First-principles data

GGA-PBEsol predicts that orthorhombic Sn3HfZr2O9 (Cmmm) has an energy of formation of -2.4 eV per atom.

GGA-PBEsol predicts that monoclinic Hf2VPtSi4 (Pm) (under uniaxial strain of -1% in the [100] direction) has a density of states within about 0.2 eV of the Fermi level of 0.524 states/eV per atom.

rVV10 predicts that orthorhombic Ge2SSe (Pmn2_1) (pressure: 4.5 GPa) has a volume of 21 Å³ per atom.

PET-OMAD-S (machine-learned potential) gives rhombohedral SnPb4CGe4 (R3m) a volume of 28 Å³ per atom.

GGA-PBEsol gives Cu3Au-type Pt3Sn a volume of 16 Å³ per atom. As measured, it has a volume of 16.00 Å³/atom (diffraction).

r2SCAN+D3(BJ) gives monoclinic Mo4Se3S5 (Cm) a hole mass (harmonic mean over directions) of 0.806 m_e.

TPSS gives breithauptite (nickel monoantimonide) a volume of 17 Å³ per atom. Experiment gives it a volume of 17.28 Å³/atom (diffraction).

GGA-PBE gives Cd2Sb2O7 (C2/m) a calculated band gap of 0.9 eV.

r²SCAN gives L12 Fe3Pt (Pm-3m) a net moment of 2.3 μB per atom. Measurements on it find a saturation moment per atom of 2.2 μB (Cu3Au (L1_2) type, ordered, extrapolated to 0 K, magnetization).

GGA-PBE predicts that TlCl (Fm-3m) (+0.75% uniaxial strain along [001]) has an energy relative to the unstrained cell of 0.156 meV/atom and a uniaxial stress, positive in tension of 0.244 GPa.

GGA-PBE predicts that trigonal Ta3Mo3C4 (P3m1) has an energy of formation of -0.3 eV per atom.

GGA-PBE gives cubic Re2CoSi (F-43m) (remark: doubtful: the cell is unstable against strain in DFT) an elastic constant C11 of 258.3 GPa, an elastic constant C12 of 278.2 GPa and an elastic constant C44 of 81.78 GPa.

rev-vdW-DF2 gives NiO (P4/nmm) (on the lattice of SnO) a net moment of 0.5 μB per atom.

MACE-MPA-0 (machine-learned potential) predicts that rhombohedral Ga7Te10 (R32) (under uniaxial strain of -1.2% in the [1-100] direction) has an energy relative to the unstrained cell of 0.471 meV/atom and a uniaxial stress, positive in tension of -0.376 GPa.

r²SCAN gives MgSn2CdS4 (Cmmm) (at 6 GPa) a longest distance from Sn to its first shell of neighbours of 2.724 Å and a change in volume of -7.497 %.

GGA-PBEsol predicts that tetragonal ScTaPd6 (P4/mmm) has a volume of 15 Å³ per atom.